First-principles data

formula	symmetry	case	method	remark	result	experiment
orthorhombic ordered Si0.5Ge0.5	Pmma, no. 51	+1.2% biaxial strain in the (100) plane	WC	without LO-TO splitting	highest zone-center phonon frequency 479 cm-1	Si0.5Ge0.5 (diamond-type random alloy, Fd-3m): highest zone-centre phonon 490 cm⁻¹ (film, 300 K, Raman scattering)
orthorhombic TiWO5	Amm2, no. 38	-1.5% biaxial strain in the (100) plane	GGA-PBE	-	calculated band gap 0.00 eV	-
La5YO9	P3m1	+1.5% biaxial strain in the (11-20) plane	GGA-PBE	-	energy relative to the unstrained cell 3.017 meV/atom; mean in-plane stress, positive in tension 2.013 GPa	-
cubic NaBaHfBiO6	F-43m, no. 216	-	TPSS	doubtful: it includes the strain energy of another functional's geometry	formation energy -2.28 eV/atom	-
rhombohedral PbAl2ZrO6	R32, no. 155	-	HSE	-	calculated band gap 3.31 eV	-
Ba2SrMn5	Ama2	-	GGA-PBE	-	formation energy 0.52 eV/atom	-
AsScSeTe2	R3m	-	PBE+D3(BJ)	doubtful: the gap is so narrow that the bands may be inverted	mean electron effective mass 0.46 m_e	-
1T-hafnium diselenide	-	-	DFT-LDA	without LO-TO splitting	highest zone-center phonon frequency 220 cm-1	-
trigonal BaSr2Zr3O9	P-3m1, no. 164	-	GGA-PBEsol	-	calculated band gap 3.23 eV	-
orthorhombic Ti2V2Si3Hf	Pmmm, no. 47	-	r²SCAN	-	volume 14.8 Å³/atom	-
orthorhombic ordered Sn0.25Si0.75O2	Cmmm, no. 65	Cmmm order	GGA-PBE	-	lattice constant a 6.094 Å; lattice constant b 6.290 Å; lattice constant c 5.704 Å; density 5.028 g/cm³; mean distance to the nearest neighbour 1.821 Å	-
tetragonal Nb2Se5	I4/mmm, no. 139	-	GGA-PBE	-	density 3.421 g/cm³; mean distance to the nearest neighbour 2.456 Å; lattice constant a 6.839 Å; lattice constant c 12.05 Å; mean distance from the Se site to its 2 nearest neighbours 2.476 Å	-
tetragonal CuBiO2	P4mm, no. 99	-	GGA-PBE	-	formation energy -0.68 eV/atom	-
trigonal TiSi3C4	P3m1, no. 156	-	GFN1-xTB (tight binding)	-	hole mass (harmonic mean over directions) 1.326 m_e; shear modulus (Hill average) 88.71 GPa; Young's modulus (Hill average) 230.1 GPa; elastic constant C11 355.5 GPa; elastic constant C12 132.1 GPa	-
Sr2HfRuO6	I4/m	-	RPBE	-	net magnetic moment 0.20 μB/atom	-
orthorhombic CsNaMnO3	Cmcm, no. 63	-	r²SCAN	-	calculated gap between filled and empty bands at the mesh's k-points, which can be wider than the band gap (0 if under 0.1 eV) 1.12 eV	-